DFT results

r2SCAN predicts that AlB2-type zirconium boride (space group P6/mmm) has a crystallographic density D_x of 6.071 g/cc, a mean nearest-neighbor separation of 2.069 Å, a cell length a of 3.168 Å, a lattice parameter c of 3.552 Å and a mean distance between the zirconium site and the 12 closest atoms of 2.549 Å. When ZrB2 (P6/mmm) is measured, the density is 6.11 g/cm³ (theoretical density) and a = 3.169, c = 3.53 Å.